{"formula": "CoMnPN3", "sg": "Cm", "xc": "r²SCAN+rVV10", "density [g/cc]": 4.93, "decomposition energy ΔEd (compound minus competing phases) [meV/atom]": 8, "cohesion energy [eV per atom]": 4.90}
{"formula": "Na3Bi2(PO4)3", "sg": "P63/m", "xc": "DD-r²SCANH with spin-orbit coupling", "smallest vertical gap relative to the band gap Eg, both from DD-r2SCANH [eV]": 0.00}
{"formula": "Sr3Os2Tc2O12", "sg": "R32", "xc": "r²SCAN+rVV10", "atomic volume [Å^3/atom]": 12.4}
{"formula": "BeMnAlO4", "sg": "Imma", "xc": "r²SCAN+U", "modulus of elasticity in shear [GPa]": 119, "E [GPa]": 297}
{"formula": "NaSbSe2", "sg": "C2/c", "xc": "HSEsol", "atomic volume [Å^3/atom]": 26.3}
{"formula": "CsFeVO4", "sg": "I-4", "xc": "DFT-r2SCAN", "calculated bandgap energy [eV]": 0.00}
{"formula": "VSbO4", "sg": "I41md", "xc": "PBE+U", "remark": "the magnetic order is undecided", "net magnetic moment μ [μB per atom]": 0.33}
{"formula": "monoclinic GeAs", "case": "gap: HSE06, wavelength: 589, thickness: 500", "xc": "r²SCAN with independent particles and HSE06's gap", "IPA optical dielectric constant": 15.19}
{"formula": "LiFeCrO4", "sg": "Pmn21", "xc": "r²SCAN+U", "net magnetic moment μ [μB per atom]": 0.00}
{"formula": "BaLu2S2I4", "sg": "C2/m", "xc": "DFT-PBE", "atomic volume [Å^3/atom]": 38.6}
{"formula": "CoNbCl6", "sg": "P312", "xc": "r²SCAN+U", "atomic volume [Å^3/atom]": 26.3}
{"formula": "BaPdSn2Sb", "sg": "I4mm", "xc": "DFT-r2SCAN", "net magnetic moment μ [μB per atom]": 0.00}
{"formula": "UCoSi2", "sg": "Cmcm", "xc": "PBEsol with Hubbard-I f levels", "calculated Hubbard-I band gap, where it vanishes or is determined by a 4f level [eV]": 0.0}
{"formula": "RaThBr6", "sg": "P-1", "xc": "DFT-HSE06", "calculated bandgap energy [eV]": 4.50}
{"formula": "ZnSnF6", "sg": "R-3", "case": "gap: HSE06, wavelength: 589, thickness: 500", "xc": "DFT-r2SCAN", "calculated Kane energy parameter of the lowest vertical band-to-band transition [eV]": 0.00}
{"formula": "RbAuI3", "sg": "C2/m", "xc": "r²SCAN+rVV10", "net magnetic moment μ [μB per atom]": 0.00}
{"formula": "SrCaZn2Pb2", "sg": "P3m1", "xc": "DFT-r2SCAN", "atomic volume [Å^3/atom]": 26.4}
{"formula": "Lu4O4TeSe", "sg": "P4/mmm", "xc": "rev-vdW-DF2", "atomic volume [Å^3/atom]": 17.4}
{"formula": "RbFeF4", "sg": "P4/mbm", "xc": "r²SCAN with spin-orbit coupling in second variation", "orbital contribution μL to the moment of the most magnetic atom in r²SCAN [μ_B]": 0.009}
{"formula": "Mo2Al3Si", "sg": "C2", "xc": "DFT-r2SCAN", "E_f [eV per atom]": -0.31}
{"formula": "TlAlTe2", "sg": "I4/mcm", "xc": "DFT-HSE06", "calculated bandgap energy [eV]": 1.09}
{"formula": "FeSn2F6", "sg": "P1", "xc": "r²SCAN+U", "remark": "the magnetic order is undecided", "net magnetic moment μ [μB per atom]": 0.00}
{"formula": "ScCo2Ge", "sg": "Fm-3m", "xc": "DFT-PBE", "density [g/cc]": 7.40, "decomposition energy ΔEd (compound minus competing phases) [meV/atom]": 91, "cohesion energy [eV per atom]": 4.93, "D(EF) [per eV per atom]": 0.37}
{"formula": "KCoO2", "sg": "P4/nmm", "experimental value": "volume = 14.36 Å³/atom (diffraction)", "xc": "DFT-HSE06", "atomic volume [Å^3/atom]": 14.4}
{"formula": "SrHfAs2", "sg": "R-3m", "xc": "DFT-r2SCAN", "net magnetic moment μ [μB per atom]": 0.00}
{"formula": "CrBr3", "sg": "Pm-3m", "xc": "r²SCAN+U", "modulus of elasticity in shear [GPa]": 22, "E [GPa]": 54}
{"formula": "SrCaSi2N4", "sg": "P-1", "xc": "PBE0", "bandgap calculated with the PBE0 hybrid functional [eV]": 5.43}
{"formula": "Ba2Pt3Zn14", "sg": "R-3m", "xc": "DFT-r2SCAN", "calculated bandgap energy [eV]": 0.00}
{"formula": "Ag2TaNbS4", "sg": "R3m", "xc": "DFT-r2SCAN", "atomic volume [Å^3/atom]": 18.6}
{"formula": "RbAu4Ge4", "sg": "I4/m", "xc": "DFT-r2SCAN", "net magnetic moment μ [μB per atom]": 0.00}
{"formula": "Cs2HfSe2S", "sg": "Cmcm", "xc": "DFT-r2SCAN", "atomic volume [Å^3/atom]": 36.7}
{"formula": "LiScSe2", "sg": "C2/m", "case": "gap: HSE06, wavelength: 589, thickness: 500", "xc": "r²SCAN+D4 with independent particles and HSE06's gap, where absorption reaches 1 per μm", "remark": "by direct transitions alone, 0.87 eV above the indirect gap", "absorption onset (α = 1 μm⁻¹) [eV]": 2.30}